Simulation summary

## rhombohedral Ga2AlB2N5 in R3m, No. 160, under 9 GPa pressure
PBEsol results
V/N: 9 Å3/atom

## triclinic Hg2TeS in P1, No. 1
PBEsol results
calculated energy band gap: 0.6 eV

## triclinic ScPS2Se2 in P1, No. 1
TASK results
conduction-band effective mass: 1.02 m_0

## monoclinic MnSbS2Br in C2/m, No. 12
r2SCAN results
largest atomic spin magnetic moment: 4.483 Bohr magnetons

## tetragonal UPd2Si2 in I4/mmm, No. 139, (001) biaxial strain, ε = +1.2%
LDA results
remark: doubtful: the result may have an error that comes from the set-up or the analysis
largest atomic spin magnetic moment: 1.782 Bohr magnetons
expt.: unstrained UPd2Si2 (ThCr2Si2 type, I4/mmm): ordered moment 2 μB (for U)

## tetragonal platinum(II) sulfide, (001) biaxial strain, ε = -1.5%
PET-OMAD-S (machine-learned potential) results
ΔE vs. the undeformed cell: 3.507 meV atom⁻¹
average in-plane stress (σxx + σyy)/2 (tensile > 0): -2.010 GPa

## hexagonal AgSn in P6_3/mmc, No. 194
r2SCAN results
D_calc: 8.131 g cm⁻³
mean nearest-neighbor separation: 2.838 Å
a-axis length: 4.377 Å
c: 5.578 Å
closest interatomic contact involving tin: 2.886 Å

## monoclinic SbO2IF8 in P2_1/c, No. 14, under 8 GPa pressure
HSE06+D3(BJ) results
lowest zone-center optical phonon frequency (negative if imaginary): 68.14 cm^-1

## rhombohedral AgCrTe2 in R-3m, No. 166
HSE06 results
total magnetic moment per atom: 0.8 μB per atom

## monoclinic Be2ZnCd5S8 in C2, No. 5
MACE-MPA-0 (machine-learned potential) results
V/N: 22 Å3/atom

## triclinic Cu2HgSiS2TeSe in P1, No. 1, (001) biaxial strain, ε = -3%
PET-OMAD-S (machine-learned potential) results
V/N: 21 Å3/atom

## Ge7Si4C3 in R3m
PBEsol results
formation energy: 0.4 eV atom⁻¹

## tetragonal MoSn4 in I-42m, No. 121
r2SCAN results
calculated energy band gap: 0.0 eV

## VCrPt6 in P4/mmm, +1.5% biaxial strain in the (001) plane
HSE06 results
calculated energy band gap: 0.0 eV

## cubic LiZrRhPb in F-43m, No. 216
PBEsol results
modulus of rigidity (Hill average): 58.42 GPa
VRH-averaged elastic modulus E: 151.9 GPa
elastic constant C11: 178.3 GPa
elastic constant C12: 101.2 GPa
elastic constant C44: 77.19 GPa

## C7H3F2As in P21/m
evGW0@r²SCAN results
calculated energy band gap: 4.4 eV

## monoclinic LaY2ScP4 in P2/m, No. 10
PBEsol results
mean density of states in a window of roughly ±0.4 eV centred on EF: 0.153 states/eV per atom

## β-TaNO in P2_1/c, No. 14, under 20 GPa pressure
HSE06 results
V/N: 10 Å3/atom
expt.: TaNO (P21/c) at ambient pressure: volume 10.76 Å³/atom (diffraction)

## monoclinic CoPtNi6Si8 in Pm, No. 6
r²SCAN+rVV10 results
remark: doubtful: it includes the strain energy of another functional's geometry
formation energy: -0.5 eV atom⁻¹

## cubic chromium in Im-3m, No. 229, (001) biaxial strain, ε = +0.5%
vdW-DF results
mean density of states in a window of roughly ±0.2 eV centred on EF: 0.697 states/eV per atom
mean Fermi velocity ⟨vF⟩: 5.383 10⁵ m/s

## orthorhombic Sc2Mn4SiGeC2 in Amm2, No. 38
r2SCAN results
total magnetic moment per atom: 0.7 μB per atom

## GeBiSbSe4, ultrathin sheet
SCAN+rVV10 results
remark: doubtful: it includes the strain energy of another functional's geometry
formation energy: -0.2 eV atom⁻¹

## orthorhombic Mn2AlGaGe2 in Imma, No. 74, magnetic ordering: ferromagnetic
AM05 results
remark: doubtful: it includes the strain energy of another functional's geometry
formation energy: -0.2 eV atom⁻¹

## rhombohedral Pd3Pt2Ni3 in R3m, No. 160, under 16 GPa pressure
EAM (force field) results
V/N: 12 Å3/atom

## trigonal HfPt2P2 in P-3m1, No. 164
r2SCAN results
D_calc: 12.46 g cm⁻³
mean nearest-neighbor separation: 2.441 Å
a-axis length: 4.044 Å
c: 5.937 Å
⟨d⟩ from the Pt site to its 4 NNs: 2.392 Å

## HfSn3S7Se in R3m, -0.8% biaxial strain in the (0001) plane
HSE06 results
a-axis length: 7.386 Å
c: 18.02 Å
D_calc: 4.905 g cm⁻³
mean nearest-neighbor separation: 2.567 Å
shortest S–X distance (X in the first shell): 2.555 Å
maximum first-shell S–neighbour separation r_max: 2.573 Å

## cubic niobium diselenide in Pa-3, No. 205
LDA results
mean density of states in a window of roughly ±0.4 eV centred on EF: 1.090 states/eV per atom
total energy per atom referenced to the 2H (trigonal prismatic) polymorph: 442.9 meV atom⁻¹

## trigonal B6PBi3Sb2 in P3m1, No. 156, uniaxially strained by +2.4% along [1-100]
HSE06 results
calculated minimum vertical band gap: 0.386 eV
ΔE vs. the undeformed cell: 6.360 meV atom⁻¹
uniaxial tensile stress (negative in compression): 4.847 GPa

## Sc4NiAu2Ga in R-3m
PBEsol results
elastic constant C33: 187.9 GPa
elastic constant C44: 35.71 GPa
Poisson's ratio νH in the Hill approximation: 0.343
polycrystalline longitudinal sound velocity: 4.447 km/s
polycrystalline transverse sound velocity: 2.173 km/s
elastic-constant Debye temperature TD: 277.7 K

## IrCoRhAl4 in Amm2, -2% biaxial strain in the (001) plane
r2SCAN results
mean density of states in a window of roughly ±0.2 eV centred on EF: 0.357 states/eV per atom
ΔE vs. the undeformed cell: 13.92 meV atom⁻¹
average in-plane stress (σxx + σyy)/2 (tensile > 0): -8.247 GPa

## trigonal Ba3CaRh2O8 in P-3m1, No. 164
r2SCAN results
total magnetic moment per atom: 0.1 μB per atom

## Heusler Co2MnGa in Fm-3m
optB88-vdW+SOC results
mean density of states in a window of roughly ±0.2 eV centred on EF: 0.545 states/eV per atom
largest atomic spin magnetic moment: 2.632 Bohr magnetons
maximum on-site orbital magnetic moment (absolute value): 0.018 Bohr magnetons
expt.: ordered moment 3 μB (L21, for Mn)